crystal & symmetry & experiment & method & average volume per atom [Å³ per atom] \\
\hline
Be$_{2}$GeSiN$_{4}$ & Pc & - & r²SCAN & 9 \\
PbCrO$_{4}$B & Pnma & volume 12.00 Å³/atom (diffraction) & HSE & 12 \\